Calculated properties

Q: What does DFT-PBEsol give for tetragonal Sr2TiN2F2 (I4/mmm, no. 139)?
A: The energy of formation is -2.28 eV/atom.

Task: estimate the PET-OMAD-S (machine-learned potential) result for monoclinic Ti3PtSi4 (Pm, no. 6).
Answer: shear modulus (Hill average) 53.76 GPa and Young's modulus (Hill average) 144.1 GPa

Q: What does SevenNet-l3i5 (machine-learned potential) give for orthorhombic WMoRuB2 (Cmmm, no. 65)?
A: The bulk modulus is 341 GPa.

Experiment gives Si (Fd-3m) a bulk modulus of 102 GPa (diamond structure, single crystal).
Q: What does GFN1-xTB (tight binding) give for diamond cubic Si (Fd-3m)?
A: The bulk modulus is 84 GPa.

In the lab, SnO2 (P42/mnm) shows a = 4.738, c = 3.187 Å (cassiterite) and a density of 6.95 g/cm³ (cassiterite, single crystal).
Task: estimate the DFT-PBE result for tetragonal rutile SnO2 (relaxed from the rutile structure).
Answer: lattice constant a 4.827 Å, lattice constant c 3.238 Å, density 6.633 g/cm³, mean distance to the nearest neighbour 2.089 Å and shortest distance from Sn to another atom 2.089 Å

Task: estimate the DFT-HSE06 result for trigonal InAlSb2 (P3m1, no. 156) ((0001) in-plane biaxial strain of +2.4%, no out-of-plane cell relaxation).
Answer: calculated smallest direct gap 0.487 eV

Task: estimate the PET-OMat-S (machine-learned potential) result for CoAuGe2 (Pmn21) (-3% uniaxial strain along [100]).
Answer: energy relative to the unstrained cell 1.860 meV/atom and uniaxial stress, positive in tension -1.190 GPa

When LuNiSb (F-43m) is measured, the volume is 20.04 Å³/atom (diffraction).
Task: estimate the DFT (LDA) result for MgAgAs-type LuNiSb.
Answer: volume 18.9 Å³/atom